r2SCAN predicts that LaH2F (P6/mmm) (-2% uniaxial strain along [11-20]) has a lowest q = 0 optical phonon frequency ν_opt (minus sign if imaginary) of 56.49 1/cm and an orientationally averaged electronic relative permittivity εr,∞ of 3.571.
rigid-ion Morse (force field) predicts that zinc aluminate spinel (Fd-3m) (biaxially strained by -0.8% in the (001) plane) has a cell volume per atom of 9.3 Å^3/atom. In the lab, unstrained ZnAl2O4 (Fd-3m) shows a volume of 9.44 Å³/atom (diffraction).
PBEsol predicts that Al4PAs2Sb (Pmm2) (+1.6% uniaxial strain along [100]) has a cell volume per atom of 23.9 Å^3/atom.
r2SCAN gives tetragonal perovskite O3PbV (+1.6% biaxial strain in (110), no Poisson relaxation) a mean distance to the closest neighbouring atom of 1.942 angstrom, a shortest Pb–X distance (X in the first shell) of 2.404 angstrom and a maximum first-shell Pb–neighbour separation r_max of 2.404 angstrom.
r2SCAN gives orthorhombic barium fluoride a static dielectric constant of 10.7. In experiments on BaF2 (fluorite, Fm-3m), the static permittivity is 7.33.
PBE predicts that SnSi2O6 (C222) (at 12 GPa) has a D_calc of 4.197 g/cm^3, a mean distance to the closest neighbouring atom of 1.654 angstrom and a ⟨dNN⟩ (Sn site, 4-fold coordination) of 1.954 angstrom.
PBEsol gives Ba3O12Sn4Sr (Pmm2) (+1.2% [100] uniaxial strain) a maximum first-shell Sr–neighbour separation r_max of 3.211 angstrom and a strain averaged over the two transverse directions of -0.276 %.
PBEsol gives Te5Tl2 (I4/m) (biaxially strained by +0.8% in the (110) plane) a calculated band gap of 0.00 eV.
PBEsol gives β-silicon nitride (biaxially strained by +1.2% in the (0001) plane) (remark: without LO-TO splitting) a top zone-centre optical mode of 1019 1/cm. Experiment gives unstrained Si3N4 (P63/m) a highest zone-centre phonon of 1047 cm⁻¹ (Raman).
PBE gives MoSi4TaTi2 (Pmm2) (biaxially strained by +0.75% in the (001) plane) a maximum first-shell Ta–neighbour separation r_max of 3.054 angstrom.
PBEsol gives Ge3N8Zr3 (R3) (biaxially strained by -2% in the (0001) plane) a conduction-band effective mass of 1.65 m_0.
PET-OMat-S (machine-learned potential) predicts that AgAlCu (P3m1) has a bulk elastic modulus of 108 GPa.
optB88-vdW predicts that Fe5Mn4Pt (P4/mmm) has an electronic DOS in a window of about ±0.2 eV centered on the Fermi energy of 1.244 states/eV per atom, a spin polarization near EF of 23.04 % and a largest atomic spin magnetic moment of 2.099 μB.
r2SCAN gives W3MoSi8 (P2/m) (-1.5% biaxial strain in the (010) plane) an electronic DOS in a window of about ±0.4 eV centered on the Fermi energy of 0.089 states/eV per atom, an elastic strain energy of 11.99 meV/atom and a mean in-plane stress σ∥ (positive = tensile) of -9.791 GPa.
PBEsol predicts that CaO2Pb (P-6m2) has a calculated band gap of 1.43 eV.
PBE gives AlGaIn2Se6 (Cm) a cell volume per atom of 31.6 Å^3/atom.